First-principles data

Q: What does HSE06+D3(BJ) give for monoclinic C14H20CuF12N2O2 in P2/c, No. 13 (remark: doubtful: the cells may be in different spin or electronic states, so their differences needn't come from the stated change)?
A: The theoretical electronic band gap is 3.80 eV.

Task: estimate the PET-OMat-S (machine-learned potential) result for tetragonal AgCo2Cu3 in P4/mmm, No. 123 (remark: doubtful: the cell is unstable against strain in DFT).
Answer: c44 71.63 GPa, Poisson's ratio (Voigt–Reuss–Hill average) 0.347, aggregate compressional wave velocity VP 4.771 km/s, polycrystalline transverse sound velocity 2.306 km/s and elastic-constant Debye temperature TD 332.1 K

Task: estimate the r2SCANh result for monoclinic AsPSb2Si2Zn2 in C2, No. 5 ((001) plane strained biaxially by +4.5%).
Answer: theoretical electronic band gap 0.76 eV

Q: What does mTASK give for orthorhombic AlGaS2Se in Cmc2_1, No. 36 ((010) plane strained biaxially by +0.8%)?
A: The reciprocal of the direction-averaged inverse hole effective mass is 0.988 m₀.

Q: What does DFT (r2SCAN) give for tetragonal Co4Hf5Rh in P4/mmm, No. 123?
A: The mean atomic volume is 15.6 Å³ per atom.

Task: estimate the vdW-DF-C09 result for Pb7S3SeTe3 in R3m (-3% biaxial strain in the (10-10) plane) (remark: doubtful: the gap is so narrow that the bands may be crossed or inverted).
Answer: theoretical minimum direct energy gap 0.232 eV

Task: estimate the SevenNet-0 (machine-learned potential) result for Mg2FeTaN4 in P2/m (remark: not the ground state).
Answer: shear modulus (VRH average) 61.10 GPa, E_Hill 162.6 GPa, ω_max(Γ) of the simulation cell 597.9 1/cm, Poisson's ratio (Voigt–Reuss–Hill average) 0.331, aggregate compressional wave velocity VP 5.947 km/s and polycrystalline transverse sound velocity 2.992 km/s

Task: estimate the DFT-PBEsol result for monoclinic yttrium oxide in C2/m, No. 12 ((010) plane strained biaxially by +1.5%).
Answer: reciprocal of the direction-averaged inverse hole effective mass 1.284 m₀, strain energy per atom 4.578 meV atom⁻¹ and average of the two in-plane principal stresses (tension taken as positive) 3.771 GPa

Q: What does r2SCAN+rVV10 give for tetragonal MnNi6Zr in P4/mmm, No. 123?
A: The theoretical electronic band gap is 0.00 eV.

Task: estimate the HSE06+D3(BJ) result for triclinic C10H8N2S in P-1, No. 2 (at 4.5 GPa).
Answer: mean atomic volume 8.3 Å³ per atom
In experiments on C10H8N2S (P-1) at ambient pressure, the volume is 10.49 Å³/atom (120 K, diffraction).

Task: estimate the vdW-DF2 result for chalcopyrite zinc germanium phosphide in I-42d, No. 122 (-1.5% biaxial strain parallel to (110), zero out-of-plane strain).
Answer: electron effective mass m* 0.06 m₀

Task: estimate the DFT (r2SCAN) result for monoclinic Ag3AuBa3In2 in Cm, No. 8 ((100) plane strained biaxially by +0.5%).
Answer: mean atomic volume 30.4 Å³ per atom

Q: What does DFT (LDA) give for tetragonal Al4InRu5 in P4/mmm, No. 123?
A: The mean density of states in a window of roughly ±0.2 eV centred on EF is 0.837 states/eV per atom.

Q: What does DFT-PBEsol give for hexagonal GaNb2Si in P6_3/mmc, No. 194?
A: The ΔEf is -0.22 eV atom⁻¹.

Task: estimate the DD-r2SCANH result for orthorhombic SO2 (sulfur dioxide) in Aea2, No. 41 (at 1 GPa).
Answer: theoretical electronic band gap 6.61 eV

Q: What does DFT-PBEsol give for tetragonal Ge2HfTaW2 in P4mm, No. 99?
A: The mean density of states in a window of roughly ±0.2 eV centred on EF is 0.671 states/eV per atom.

Task: estimate the DFT-PBEsol result for cubic Al4CdCoO8 in F-43m, No. 216.
Answer: theoretical electronic band gap 0.83 eV

Q: What does r2SCAN+D3(BJ) give for monoclinic HfSe6TiZr in Cm, No. 8?
A: The density is 6.029 g/cc, the mean nearest-neighbor separation is 2.610 Å, the unit cell dimension a is 13.85 Å, the cell length b is 3.698 Å, the c-axis length is 8.869 Å and the conventional unit-cell parameter β is 106.3 °.

Q: What does PET-OMat-S (machine-learned potential) give for Zr5In2Pb in I4/mmm?
A: The mean atomic volume is 22.6 Å³ per atom.

Task: estimate the r2SCAN+D3(BJ) result for 1T-ZrSe2 in P-3m1 (at 0.5 GPa).
Answer: mean atomic volume 25.1 Å³ per atom

Q: What does vdW-DF2 give for AgSnSb in P3m1?
A: The ΔEf is 0.11 eV atom⁻¹.

Q: What does r2SCAN+D3(BJ) give for 1T-platinum diselenide in P-3m1, No. 164 (-0.5% uniaxial strain parallel to [11-20])?
A: The mean density of states in a window of roughly ±0.2 eV centred on EF is 0.144 states/eV per atom, the strain energy per atom is 0.176 meV atom⁻¹, the uniaxial stress (tension positive) is -0.628 GPa and the avg. Fermi velocity vF is 3.396 10⁵ m/s.

Q: What does hybrid DFT (HSE06) give for RuAl2 in Fddd?
A: The theoretical minimum direct energy gap is 1.738 eV.

Q: What does PET-OMat-S (machine-learned potential) give for Os5Ir in Amm2?
A: The shear modulus (VRH average) is 226.2 GPa, the E_Hill is 564.5 GPa, the Poisson's ratio (Voigt–Reuss–Hill average) is 0.248, the aggregate compressional wave velocity VP is 5.536 km/s, the polycrystalline transverse sound velocity is 3.205 km/s and the elastic-constant Debye temperature TD is 435.6 K.

Q: What does DFT (r2SCAN) give for hexagonal Co3Ir3W2 in P-6m2, No. 187?
A: The mean density of states in a window of roughly ±0.2 eV centred on EF is 0.406 states/eV per atom, the spin polarization near EF is 2.06 % and the highest spin moment of any atom is 1.417 μB.

Task: estimate the DFT-PBEsol result for orthorhombic CoCu4Ni3 in Cmm2, No. 35.
Answer: B0 197 GPa

Q: What does DD-PBE0 give for tetragonal O6SnSr2Zr in P4/mmm, No. 123?
A: The theoretical minimum direct energy gap is 5.304 eV and the median optical excitation energy is 11.02 eV.

Task: estimate the GFN1-xTB (tight binding) result for hexagonal PbTe (lead telluride) in P6_3/mmc, No. 194 (NiAs-type starting geometry).
Answer: shear modulus (VRH average) 39.87 GPa, E_Hill 104.8 GPa, c11 107.8 GPa, c12 75.48 GPa, c13 89.72 GPa and c33 147.6 GPa
As measured, PbTe (cubic, Fm-3m) has a shear modulus of 22 GPa (293 K, polycrystal average from single-crystal data). As measured, PbTe (rock salt, Fm-3m) has a Young's modulus of 54.1 GPa (ultrasonic sound velocity).

Q: What does DFT (r2SCAN) give for monoclinic CaFeOTe in P2_1/m, No. 11 ((001) plane strained biaxially by +1%)?
A: The highest spin moment of any atom is 3.417 μB, the strain energy per atom is 1.432 meV atom⁻¹ and the average of the two in-plane principal stresses (tension taken as positive) is 1.229 GPa.

Q: What does DFT-PBEsol give for triclinic Ag3AuCd2O8 in P-1, No. 2 ((010) plane strained biaxially by -2.4%)?
A: The theoretical electronic band gap is 0.87 eV.

Q: What does SCAN0 give for orthorhombic GaS3Y in Pnma, No. 62?
A: The theoretical minimum direct energy gap is 3.152 eV.

Task: estimate the SevenNet-0 (machine-learned potential) result for YMnCuSb2 in I-4m2 (remark: not the ground state).
Answer: mean atomic volume 21.4 Å³ per atom